DFT results

Formula	Space group	System	measured	Method	Remark	Result
trigonal Hf$_2$ZrSe$_6$	#164	substitutional iodine on the selenium site (site 2 of 3), 1 in 24	-	PBE+D3(BJ)	-	unit-cell edge length a 3.730 Å; c 18.39 Å; average distance from the impurity site to the 3 nearest atoms 2.949 Å; lattice volume change on a per-atom basis 1.121 %
rhombohedral LaBiAl$_2$O$_6$	#155	substitutional zirconium on the bismuth site, 1 in 4	-	DFT (PBEsol)	-	unit-cell edge length a 5.343 Å; c 12.97 Å; average distance from the impurity site to the 3 nearest atoms 2.198 Å; lattice volume change on a per-atom basis -0.693 %
tetragonal Cu$_4$TiS$_4$	#121	-	-	DFT (PBE)	-	unit-cell edge length a 5.466 Å; c 10.68 Å; crystallographic density D$_x$ 4.478 g/cm³; average nearest-neighbor distance 2.326 Å; separation of the closest pair of atoms 2.310 Å
TlI	I4/mmm	under +1% of biaxial strain in the (001) plane	-	DFT (PBE)	-	unit-cell edge length a 5.089 Å; c 7.107 Å
tetragonal ZnSnAs$_2$	#115	substitutional bismuth on the zinc site, 1 in 8	-	DFT (PBE)	-	unit-cell edge length a 4.275 Å; c 5.984 Å; average distance from the impurity site to the 4 nearest atoms 2.858 Å; lattice volume change on a per-atom basis 4.210 %
calcite-type AlBO$_3$	#167	substitutional mercury on the aluminum site, 1 in 8	-	DFT (PBE)	-	unit-cell edge length a 4.571 Å; c 14.29 Å; average distance from the impurity site to the 6 nearest atoms 2.239 Å; lattice volume change on a per-atom basis 5.795 %
FeSb2	-	(010) film, about 13 Å thick	-	DFT (PBEsol)	doubtful	unit-cell edge length a 3.118 Å; b-axis length 5.773 Å; average nearest-neighbor distance 2.496 Å; geometric thickness (center to center of the outermost atoms) 11.62 Å
rhombohedral ordered Ga$_{1.5}$Al$_{0.5}$O$_3$	#146	-	-	r2SCAN meta-GGA	-	unit-cell edge length a 4.929 Å; c 13.32 Å
tetragonal Pb$_2$CSe$_2$	#119	-	-	PBE+D3(BJ)	-	unit-cell edge length a 3.915 Å; c 16.75 Å
spinel CdAl$_2$S$_4$	#227	substitutional magnesium on the aluminum site, 25% Mg	-	DFT (PBEsol)	-	unit-cell edge length a 10.33 Å; average distance from the impurity site to the 6 nearest atoms 2.539 Å; lattice volume change on a per-atom basis 2.264 %
TaTi3Si4	Pmmm	-	-	r2SCAN meta-GGA	-	unit-cell edge length a 3.578 Å; b-axis length 4.398 Å; c 7.537 Å
cubic Cs$_2$PtI$_6$	#225	-	a = 11.158 Å (diffraction)	r2SCAN meta-GGA	-	unit-cell edge length a 11.57 Å
rhombohedral CoPd	#166	-	-	DFT (PBE)	-	unit-cell edge length a 2.689 Å; c 12.88 Å; crystallographic density D$_x$ 10.21 g/cm³; average nearest-neighbor distance 2.649 Å; separation of the closest pair of atoms 2.649 Å
monoclinic ordered Ta$_{0.5}$Nb$_{0.5}$N	#8	substitutional hafnium on the niobium site (site 1 of 2), 1 in 6	-	DFT (PBE)	-	unit-cell edge length a 7.734 Å; b-axis length 2.966 Å; c 7.738 Å; average distance from the impurity site to the 6 nearest atoms 2.264 Å; lattice volume change on a per-atom basis 0.709 %
rhombohedral ordered In$_{1.5}$Ga$_{0.5}$O$_3$	#146	-	-	DFT-LDA	-	unit-cell edge length a 5.346 Å; c 14.08 Å
HfOs$_2$ Laves phase	-	substitutional zirconium on the hafnium site, 1 in 12	-	DFT (PBE)	-	unit-cell edge length a 5.210 Å; c 8.572 Å; average distance from the impurity site to the 16 nearest atoms 3.096 Å; lattice volume change on a per-atom basis 0.084 %